Simulation summary

vdW-DF-cx predicts that zincblende cadmium selenide has a modulus of rigidity (Hill average) of 13.94 GPa, a Young's modulus E in the Hill approximation of 38.77 GPa and a single-crystal elastic constant C44 of 21.82 GPa. Measurements on CdSe (F-43m) find a Young's modulus of 53 GPa (film, on GaSb (211)B substrate, nanoindentation). Measurements on CdSe (P63mc) find a shear modulus of 15.3 GPa.
rev-vdW-DF2 predicts that trigonal nickel(II) bromide (No. 164) has a ρ_calc of 5.217 g/cm3, a nearest-neighbor distance averaged over all atoms of 2.533 angstrom, a unit cell dimension a of 3.650 angstrom, a c lattice constant of 6.028 angstrom and a mean distance between the nickel site and the 6 closest atoms of 2.533 angstrom. When NiBr2 (hexagonal) is measured, the density is 5.098 g/cm³.
HSE06@PBE gives orthorhombic Hf2O8SnZr (No. 38) a calculated energy band gap of 4.54 eV.
DFT-PBE predicts that monoclinic ordered Sc0.625Al0.375N (No. 6) (ε_biax = -0.8% in the (001) plane) has a strain energy of 2.272 meV/atom and a mean biaxial stress (tension positive) of -4.204 GPa.
DFT-PBEsol predicts that cubic vanadium dioxide (No. 225) has an atomic volume of 8.6 Å^3/atom. When VO2 (P21/c) is measured, the volume is 9.79 Å³/atom (diffraction).
WC gives a nanosheet of zirconium disulfide (uniaxial ε = +1.5% along the shortest lattice translation) a strain energy of 2.070 meV/atom and an in-plane uniaxial stress (+ tensile, − compressive) of 1.131 N/m.
rSCAN gives tetragonal ordered InP0.5As0.5 (No. 115) a relative energy vs. the Cm polymorph of 1.59 meV/atom.
hybrid DFT (HSE06) predicts that monoclinic AgBi2BrS3 (No. 11) (+2.4% axial strain in the [100] direction) has a calculated direct gap E_g,dir of 1.945 eV.
HSE06@PBE predicts that monoclinic InN3Y2 (No. 15) has a calculated energy band gap of 2.43 eV.
MACE-MPA-0 (machine-learned potential) gives orthorhombic ordered ScTa0.5Nb0.5O4 (No. 30) an atomic volume of 11.9 Å^3/atom.
SevenNet-0 (machine-learned potential) gives AgLi7O4 (Cm) a formation enthalpy of -1.54 eV/atom.
DFT (r2SCAN) predicts that cubic zirconium monosilicide (No. 225) has a DOS within ~0.2 eV of E_F of 0.219 states/eV per atom, a mean Fermi speed of 4.658 10⁵ m/s, a modulus of rigidity (Hill average) of 49.99 GPa, a Young's modulus E in the Hill approximation of 131.1 GPa, a relative energy vs. the Pnma polymorph of 230.3 meV/atom and a polycrystalline Poisson's ratio ν (Hill average) of 0.312.